Q: What does PET-OMat-S+D3(BJ) (machine-learned potential) give for Sb6S3Se2Te4 (Cm)?
A: The formation energy is -0.22 eV per atom.

Q: What does r²SCAN give for LaTiBN (P4/nmm)?
A: The D_calc is 5.714 g/cc, the average nearest-neighbor distance is 1.988 Å, the length of lattice vector a is 3.770 Å, the unit-cell parameter c is 8.652 Å and the ⟨d⟩ from the Ti site to its 4 NNs is 2.529 Å.

Task: estimate the r²SCAN result for Sc₅YN₄ (C2/m).
Answer: formation energy -1.70 eV per atom

Task: estimate the MACE-MPA-0 (machine-learned potential) result for ordered Ge₀.₅Si₃.₅C (R3m) (remark: without LO-TO splitting).
Answer: highest Γ-point phonon frequency 620 cm-1

Task: estimate the PBEsol result for HgPd₅ (Cmmm) (at the lattice parameters of Pd₅Zn).
Answer: mean density of states in a window of roughly ±0.2 eV centred on E_F 1.122 states/eV per atom

Q: What does PET-MAD-S 1.6+D3(BJ) (machine-learned potential) give for SrN₃F (P2₁/m)?
A: The average volume per atom is 14.3 Å3/atom.

Q: What does optB88-vdW give for PbAgKF₆ (P312)?
A: The average volume per atom is 18.7 Å3/atom.

Task: estimate the optB88-vdW result for W₃Ta₂Ti (Cmm2).
Answer: mean density of states in a window of roughly ±0.2 eV centred on E_F 1.013 states/eV per atom

Q: What does r²SCAN give for stannite HgCu₂GeS₄ (I-42m) (biaxial ε_∥ = -0.5%, (110) plane)?
A: The average volume per atom is 19.8 Å3/atom.
In the lab, unstrained HgCu2GeS4 (I-42m) shows a volume of 19.84 Å³/atom (diffraction).

Task: estimate the r²SCAN result for AgW₄ (I4/mmm).
Answer: formation energy 0.50 eV per atom

Task: estimate the SevenNet-l3i5 (machine-learned potential) result for RbZn2BO3Br2 (R32).
Answer: average volume per atom 24.6 Å3/atom

Q: What does HSEsol give for Rb₂SeI₆ (Fm-3m)?
A: The theoretical direct gap E_g,dir is 1.836 eV.

Q: What does PET-OMat-S (machine-learned potential) give for GaZr₂C (R3m)?
A: The formation energy is -0.76 eV per atom.

Task: estimate the r²SCAN result for Hg₃CdTeSe₃ (Cm).
Answer: mean bond length at the Se site for 4-fold coordination 2.684 Å and mean bond length at the Te site for 4-fold coordination 2.814 Å

Q: What does r2SCAN+SOC give for Ti₄TaHf (C2/m)?
A: The mean density of states in a window of roughly ±0.4 eV centred on E_F is 1.092 states/eV per atom.

Task: estimate the PBEsol result for InAl₃P₂AsSb (P1) (remark: doubtful).
Answer: CBM effective mass 0.22 m_0

Task: estimate the SCAN result for LaGe₂Al₂ (I4/mmm).
Answer: mean density of states in a window of roughly ±0.2 eV centred on E_F 0.374 states/eV per atom

Q: What does HSE06 give for CrVO4-type GaPO₄?
A: The theoretical direct gap E_g,dir is 5.573 eV.
In the lab, GaPO4 (P3121) shows a band gap of 7.1 eV.

Task: estimate the HSE06 result for Ga₂CuLiSe₃S (Cm).
Answer: mean bond length at the Se site for 4-fold coordination 2.447 Å and mean bond length at the S site for 4-fold coordination 2.329 Å

Task: estimate the PET-OMat-S (machine-learned potential) result for Zn₂SnCdTe₄ (I-4) (under uniaxial strain of +1.5% in the [001] direction, other dimensions fixed).
Answer: lowest Γ-point phonon frequency excluding acoustic modes (imaginary reported as negative) 47.47 cm-1

Q: What does DSH give for ordered Sc₀.₇₅In₀.₂₅N (Cmmm) (+4.5% biaxial strain in (001), no Poisson relaxation)?
A: The theoretical direct gap E_g,dir is 1.910 eV.

Task: estimate the Stillinger-Weber (force field) result for Hg₅CdS₄Te₂ (P3m1).
Answer: lowest Γ-point phonon frequency excluding acoustic modes (imaginary reported as negative) 23.41 cm-1

Q: What does r2SCAN+rVV10 give for Au₂Fe₃MnC₂ (Pm) (remark: doubtful: it includes the strain energy of another functional's geometry)?
A: The ΔE_mix vs. R-3m Mn₂AuC and R-3m Fe₂AuC is 5.063 meV atom⁻¹.

Task: estimate the r²SCAN result for SrPb₃O₄ (Pm-3m).
Answer: D_calc 9.136 g/cc, average nearest-neighbor distance 2.600 Å, length of lattice vector a 5.199 Å and mean bond length at the Pb site for 6-fold coordination 2.600 Å